DFT results

PBE predicts that MgY2Te4 in No. 187 (+2% biaxial strain in the (0001) plane) has a lowest zone-center optical phonon frequency (negative if imaginary) of 29.14 cm^-1.
GFN1-xTB (tight binding) gives VN in P63/mmc (-2% biaxial strain in the (0001) plane) a lowest zone-center optical phonon frequency (negative if imaginary) of 131.3 cm^-1.
PW91 gives Na3CuCl4 in P-43m a lowest zone-center optical phonon frequency (negative if imaginary) of 22.32 cm^-1.
PET-MAD-S 1.6+D3(BJ) (machine-learned potential) gives Al3GaB2N6 in No. 1 a lowest zone-center optical phonon frequency (negative if imaginary) of 235.6 cm^-1.
GFN1-xTB (tight binding) predicts that CSi7 in Amm2 has a lowest zone-center optical phonon frequency (negative if imaginary) of 72.36 cm^-1.
rev-vdW-DF2 gives 3R-MoSe2 a lowest zone-center optical phonon frequency (negative if imaginary) of 163.1 cm^-1.
PET-OMat-S (machine-learned potential) predicts that Fe5Co2Pt2Pd in No. 123 has a lowest zone-center optical phonon frequency (negative if imaginary) of 48.78 cm^-1.
PBE+D3(BJ) gives litharge (PbO) (-1% biaxial strain in the (001) plane) a lowest zone-center optical phonon frequency (negative if imaginary) of 81.72 cm^-1.
LDA predicts that inverse perovskite La3InN (at 1 GPa) has a lowest zone-center optical phonon frequency (negative if imaginary) of 82.30 cm^-1.
PET-OMat-S (machine-learned potential) predicts that Ni3MgO4 in No. 223 has a lowest zone-center optical phonon frequency (negative if imaginary) of -264.6 cm^-1.
PET-OMat-S (machine-learned potential) predicts that TlGa2Sb3 in I-4m2 has a lowest zone-center optical phonon frequency (negative if imaginary) of 29.87 cm^-1.
PET-OMAD-S (machine-learned potential) gives Nb2WMo2 in No. 166 a lowest zone-center optical phonon frequency (negative if imaginary) of 166.0 cm^-1.
PET-MAD-S 1.6 (machine-learned potential) gives cubic perovskite SrTiO3 a lowest zone-center optical phonon frequency (negative if imaginary) of -65.71 cm^-1.
MACE-MPA-0 (machine-learned potential) predicts that Sc2Sn2O7 in No. 227 has a lowest zone-center optical phonon frequency (negative if imaginary) of 32.03 cm^-1.
PBEsol gives hexagonal LiI a lowest zone-center optical phonon frequency (negative if imaginary) of 28.89 cm^-1, a direction-averaged optical dielectric constant of 3.286, a long-wavelength refractive index n_∞ averaged over polarisation directions of 1.813 and a refractive index difference n_e − n_o of 0.014. When LiI (Fm-3m) is measured, the electronic permittivity is 3.8 (tabulated). When LiI (NaCl type, Fm-3m) is measured, the refractive index is 1.955 (at 589 nm, 291 K).
PBE gives cubic PbMoO3 a lowest zone-center optical phonon frequency (negative if imaginary) of 65.57 cm^-1.
PBEsol gives ferroelectric LiNbO3 (-1.5% biaxial strain in the (10-10) plane) a lowest zone-center optical phonon frequency (negative if imaginary) of 149.3 cm^-1, a direction-averaged optical dielectric constant of 5.544 and a long-wavelength refractive index n_∞ averaged over polarisation directions of 2.354. As measured, unstrained LiNbO3 (R3c) has an electronic permittivity of 4.5 (single crystal, at 1060 nm, square of refractive index at 1.06 um) and a refractive index of 2.2 (at 1060 nm, 298 K).
PBE+D3(BJ) predicts that WMoSSe3 in No. 8 (+5.4% shear strain between [010] and [100]) has a lowest zone-center optical phonon frequency (negative if imaginary) of 107.2 cm^-1, a direction-averaged optical dielectric constant of 13.61 and a long-wavelength refractive index n_∞ averaged over polarisation directions of 3.690.
PBEsol predicts that ceria (CeO2) in No. 225 (+0.5% biaxial strain in the (111) plane) has a lowest zone-center optical phonon frequency (negative if imaginary) of 274.3 cm^-1, a direction-averaged optical dielectric constant of 7.833, a long-wavelength refractive index n_∞ averaged over polarisation directions of 2.799 and a refractive index difference n_e − n_o of 0.023. Experimentally, unstrained CeO2 (cubic, Fm-3m) has a refractive index of 2.2 (at 5000 nm). Experimentally, unstrained CeO2 (fluorite, Fm-3m) has an electronic permittivity of 5.31.
PBE gives Ca3Ag3P2Bi in No. 174 a lowest zone-center optical phonon frequency (negative if imaginary) of 57.92 cm^-1.
PET-OMat-S (machine-learned potential) predicts that Ni2Cu3Al2 in No. 160 has a lowest zone-center optical phonon frequency (negative if imaginary) of 58.93 cm^-1.
PBEsol gives KGaHg2 in F-43m a lowest zone-center optical phonon frequency (negative if imaginary) of 56.43 cm^-1.
MACE-MPA-0 (machine-learned potential) predicts that LaYRu4P4 in C2/m has a lowest zone-center optical phonon frequency (negative if imaginary) of 76.32 cm^-1.
MACE-MPA-0 (machine-learned potential) gives InBP2 in No. 160 (on the lattice of GaBP2) a lowest zone-center optical phonon frequency (negative if imaginary) of 29.67 cm^-1.
MACE-MPA-0 (machine-learned potential) gives TiSiO4 in No. 216 a lowest zone-center optical phonon frequency (negative if imaginary) of -57.94 cm^-1.
MACE-MPA-0 (machine-learned potential) predicts that Ni3S2 in No. 155 (+1.5% biaxial strain in the (0001) plane) has a lowest zone-center optical phonon frequency (negative if imaginary) of 135.5 cm^-1.
PBE gives KNbO2S in P4mm (+4.5% biaxial strain in the (001) plane) a lowest zone-center optical phonon frequency (negative if imaginary) of -240.2 cm^-1, a direction-averaged optical dielectric constant of 5.158 and a long-wavelength refractive index n_∞ averaged over polarisation directions of 2.271.
PET-OMAD-S (machine-learned potential) gives Hf2TiCN2 in No. 44 a lowest zone-center optical phonon frequency (negative if imaginary) of 143.3 cm^-1.
PBEsol predicts that In2Te5 in No. 87 (+2.25% uniaxial strain along [001], other dimensions held) has a lowest zone-center optical phonon frequency (negative if imaginary) of 39.38 cm^-1.
r2SCAN predicts that ZrNbCN in No. 123 (-1.5% uniaxial strain along [001]) has a lowest zone-center optical phonon frequency (negative if imaginary) of 197.9 cm^-1.
PBE gives LiBeP in No. 129 (+1.5% biaxial strain in the (001) plane, other dimensions held) a lowest zone-center optical phonon frequency (negative if imaginary) of 187.1 cm^-1, a direction-averaged optical dielectric constant of 8.252 and a long-wavelength refractive index n_∞ averaged over polarisation directions of 2.873.
AM05 gives ordered Si0.5Ge0.5 in No. 51 a lowest zone-center optical phonon frequency (negative if imaginary) of 95.69 cm^-1.